Simulation summary

formula & space group & system & experimental value & theory & remark & result \\
\hline
BeHgZnSe3 & Imm2 & - & - & AFQMC & - & cohesive energy 2.867 eV/atom \\
orthorhombic BaPb3Se4 & Cmmm & on the lattice of SrPb3Se4 & - & r²SCAN & - & theoretical smallest direct gap 1.040 eV \\
tetragonal ordered MnIn0.5Ga0.5 & P4/mmm & - & - & r²SCAN & doubtful & volume 16.4 Å³/atom \\
rhombohedral Er2In2S & R-3m & - & - & SevenNet-l3i5 (machine-learned potential) & - & volume 25.6 Å³/atom \\
orthorhombic ordered Mo0.5W0.5Rh2Cu & Cmmm & - & - & HSE06 & - & theoretical band gap 0.00 eV \\
triclinic Co2AsPO8 & P-1 & - & - & HSE06+D3(BJ) & doubtful & hole mass (harmonic mean over directions) 2.519 m_e \\
W2Mo3 & Fmmm & - & - & GAM & - & volume 15.8 Å³/atom \\
monoclinic Zr2AlC & C2/m & - & Zr2AlC (P63/mmc): density = 5.3 g/cm³ (theoretical density from lattice parameters) & r²SCAN & - & lattice constant a 5.745 Å; lattice constant b 3.316 Å; lattice constant c 7.515 Å; density 5.311 g/cm³; mean distance to the nearest neighbour 2.483 Å; mean distance from Al to its 12 nearest neighbours 3.180 Å \\
CaRu2P2 & Fmmm & - & - & LDA & - & density of states within about 0.4 eV of the Fermi level 0.326 states/eV per atom \\
orthorhombic MgIn3Ga2O8 & Imm2 & - & - & HSE06 & - & density of states within about 0.4 eV of the Fermi level 0.083 states/eV per atom; energy of mixing from MgGa5O8 and MgIn5O8 in the F-43m structure 16.55 meV/atom \\
cadmium germanium phosphide chalcopyrite & - & -1% biaxial strain in the (001) plane & unstrained CdGeP2 (I-42d): volume = 22.15 Å³/atom (diffraction) & PBE0 & - & volume 22.2 Å³/atom \\
C & Fd-3m & -1.2% biaxial strain in the (110) plane & unstrained C (diamond, Fd-3m): smallest direct gap = 7.3 eV (Γ25'v to Γ15c) & PBEsol & - & theoretical smallest direct gap 5.401 eV \\
IrNi5 & Cmmm & -2.25% biaxial strain in the (010) plane & - & PBEsol & - & density of states within about 0.2 eV of the Fermi level 1.704 states/eV per atom; spin polarisation near the Fermi level -27.18 %; largest spin moment on one atom 0.575 μB; energy relative to the unstrained cell 11.94 meV/atom; mean in-plane stress, positive in tension -7.952 GPa \\
orthorhombic Pb3CdTe4 & Cmmm & - & - & PBEsol & - & lattice constant a 8.937 Å; lattice constant b 12.66 Å; lattice constant c 4.488 Å; density 8.137 g/cm³; mean distance to the nearest neighbour 3.118 Å \\
monoclinic indium monoselenide (InSe) & C2/m & - & - & rVV10 & doubtful: it relaxed to a cell whose proportions differ from the given one's by over 8% & lowest optical phonon at the zone centre (negative if imaginary) 50.35 cm⁻¹ \\
orthorhombic ordered Ge0.75Si0.25 & Pmma & - & - & r²SCAN & - & formation energy 0.01 eV/atom \\
cubic Ba2ScTiO6 & Fm-3m & - & - & r²SCAN & - & density 5.624 g/cm³; mean distance to the nearest neighbour 2.173 Å; lattice constant a 8.180 Å; mean distance from the Ti site to its 6 nearest neighbours 1.975 Å \\
Ca2MgNSb & P4/mmm & - & - & r²SCAN & without LO-TO splitting & highest zone-center phonon frequency 449 cm-1 \\
HfWS2Te2 & P3m1 & - & - & LDA & doubtful: it includes the strain energy of another functional's geometry & formation energy -0.74 eV/atom \\
rhombohedral ordered Mg0.4Zn0.6S0.4Te0.6 & R3m & - & - & PET-OMat-S (machine-learned potential) & - & shear modulus (Hill average) 12.02 GPa; Young's modulus (Hill average) 33.02 GPa; elastic constant C11 72.35 GPa; elastic constant C12 31.14 GPa; elastic constant C13 25.61 GPa; elastic constant C33 82.84 GPa \\
cubic SrBaAgBi & F-43m & - & - & PBEsol & - & bulk modulus 33 GPa \\
rhombohedral LiAgTa2O6 & R3 & - & - & PBEsol & - & shear modulus (Hill average) 67.66 GPa; Young's modulus (Hill average) 173.9 GPa; highest zone-centre vibration of the computed cell 900.1 cm⁻¹; energy of mixing from LiTaO3 and AgTaO3 in the R3c structure 18.83 meV/atom; Poisson's ratio (Hill average) 0.285; longitudinal speed of sound in a polycrystal 5.195 km/s \\
triclinic Mg2ZnCd3S2Se4 & P1 & - & - & PBEsol & - & bulk modulus 55 GPa \\
tetragonal AgInSiTe4 & I-4 & - & - & r²SCAN & doubtful: two programs disagree under PBEsol & mean lattice thermal conductivity at 300 K 2.171 W/(m K); lattice thermal conductivity along the c axis at 300 K 2.139 W/(m K); mean lattice thermal conductivity at 300 K with a single isotope of each element 2.204 W/(m K) \\
trigonal YTlPbI6 & P312 & - & - & PET-OMat-S (machine-learned potential) & - & lowest optical phonon at the zone centre (negative if imaginary) 14.81 cm⁻¹ \\
cubic Ta3Sn & Pm-3n & -2.4% biaxial strain in the (001) plane & unstrained Ta3Sn (Pm-3n): volume = 18.36 Å³/atom (diffraction) & optB88-vdW & - & volume 18.4 Å³/atom \\
trigonal Ag2In3 & P-3m1 & - & - & rev-vdW-DF2 & without LO-TO splitting & highest zone-center phonon frequency 129 cm-1 \\
rhombohedral ordered Mg0.4Cd0.2Zn0.4Se & R3m & - & - & r²SCAN & - & volume 25.3 Å³/atom \\
LiO8 & C2 & -2.4% biaxial strain in the (001) plane, other dimensions held & - & r²SCAN & doubtful & mean distance to the nearest neighbour 1.315 Å; shortest distance from O to its first shell of neighbours 1.206 Å; longest distance from O to its first shell of neighbours 1.231 Å \\
hexagonal boron nitride (BN) & P-6m2 & at 1.5 GPa & BN (P-6m2) at ambient pressure: optical gap = 6.04 eV (deep-UV cryogenic micro-photoluminescence of the exciton) & HSE06 & - & theoretical band gap 5.62 eV \\
monoclinic CaGe4O9 & C2 & -0.5% biaxial strain in the (010) plane & - & HSE06 & - & theoretical band gap 5.22 eV \\
tetragonal Sc2FeCuCo4C2 & I4/mmm & - & - & WC & - & volume 11.0 Å³/atom \\